Compound, Space group, Case, Functional, Remark, Highest optical phonon frequency at Γ [cm⁻¹], experimental value
triclinic SnCoCl5F, P1, at 2 GPa, DFT-PBEsol, without LO-TO splitting, 397, -
Ba2MgSe2Cl2, I4/mmm, on the lattice of Ba2MgS2Cl2, DFT-PBEsol, without LO-TO splitting, 404, -
gamma-H4NI, -, -, r2SCAN+D3(BJ), without LO-TO splitting, 3262, -
hexagonal TlBaS6I, P-6m2, -, DFT-PBEsol, without LO-TO splitting, 622, -
RhBiSe, P213, at 10 GPa, DFT-HSE06, without LO-TO splitting, 269, -
orthorhombic CdP2, Pna2_1, -2.4% biaxial strain in the (001) plane, DFT-r2SCAN, without LO-TO splitting, 471, "unstrained CdP2 (P43212): highest zone-centre phonon = 465.7 cm⁻¹ (single crystal, infrared reflectance)"
tetragonal LaMgGe2, P4/mmm, on the lattice of MgLaSn2, DFT-HSE06, without LO-TO splitting, 181, -
tetragonal GaZn2La3, P4/mmm, -, DFT-HSE06, without LO-TO splitting, 119, -
trigonal Hg3Cd3S4Se2, P3m1, -, PET-OMAD-S+D3(BJ) (machine-learned potential), without LO-TO splitting, 297, -
InGa2P3, C2221, -, DFT-r2SCAN, without LO-TO splitting, 379, -
Y2BiO2, I4/mmm, "+4.5% uniaxial strain along [100], other dimensions held", DFT-HSE06, without LO-TO splitting, 514, -
Sr3Cu2Mg2P4, P-3m1, -, DFT-PBEsol, without LO-TO splitting, 344, -